Calculated properties

Experiment gives undoped MgSiO3 (enstatite, Pbca) a band gap of 8.8 eV (300 K, normal-incidence specular reflectance).
Q: What does r2SCAN+D3(BJ)-ATM give for In substituting for Mg (site 1 of 2) in high-pressure clinoenstatite (MgSiO3) (C2/c) (1 in 12)?
A: The computed widest gap near the Fermi level is 4.177 eV and the computed gap between filled and empty levels is 0.188 eV.

Q: What does r2SCANh give for a Ga atom occupying a Pt lattice site (GaPt) in Rb$_3$PtH$_5$ (P4/mbm) (1-in-4 replacement)?
A: The computed widest gap near the Fermi level is 3.003 eV, the computed gap between filled and empty levels is 0.459 eV, the net spin moment of the cell is 1 μB and the largest spin moment on one atom is 0.042 μB.

Measurements on undoped MgTe (β, wurtzite, P63mc) find a band gap of 3.49 eV (direct).
Task: estimate the GGA-PBEsol result for a Pd atom occupying a Mg lattice site (PdMg) in wurtzite magnesium telluride (P6$_3$mc) (1-in-36 replacement).
Answer: computed widest gap near the Fermi level 1.623 eV and computed gap between filled and empty levels 0.000 eV

Task: estimate the optPBE-vdW result for MgCdZn$_2$Te$_4$ (Pm).
Answer: computed widest gap near the Fermi level 1.005 eV and computed gap between filled and empty levels 1.005 eV

Measurements on undoped LuVO4 (I41/amd) find a band gap of 3.87 eV (luminescence excitation spectra).
Q: What does optB86b-vdW+U give for an Ag atom occupying a Lu lattice site ($\mathrm{Ag_{Lu}}$) in zircon lutetium orthovanadate (1-in-6 replacement) (remark: doubtful: the moment doesn't fit the electron count, so bands are partly filled on this k-mesh)?
A: The computed widest gap near the Fermi level is 2.802 eV and the computed gap between filled and empty levels is 0.000 eV.

Task: estimate the HSE result for a Sb atom occupying a Te lattice site (SbTe) in Mg$_2$AgAlTe$_4$ (I$\bar{4}$2m) (1-in-20 replacement).
Answer: computed widest gap near the Fermi level 1.461 eV, computed gap between filled and empty levels 0.959 eV, net spin moment of the cell 1 μB and largest spin moment on one atom 0.392 μB

Task: estimate the HSE result for UCdO$_4$ (R$\bar{3}$m).
Answer: computed widest gap near the Fermi level 3.534 eV and computed gap between filled and empty levels 3.534 eV

Task: estimate the HSE12s result for a Se atom occupying a S lattice site (SeS) (next to 1 Cu and 2 Pt) in CuPtBiS$_3$ (P2$_1$2$_1$2$_1$) (1-in-24 replacement) (remark: doubtful: the cell isn't fully relaxed).
Answer: computed widest gap near the Fermi level 1.628 eV and computed gap between filled and empty levels 1.628 eV